Calculated properties

DySb (Fm-3m)
functional: r²SCAN+rVV10
volume: 29.3 Å³/atom
experiment: volume 29.12 Å³/atom (diffraction)

LaAcAl$_{2}$O$_{6}$ (Pmma)
functional: r2SCAN
volume: 11.2 Å³/atom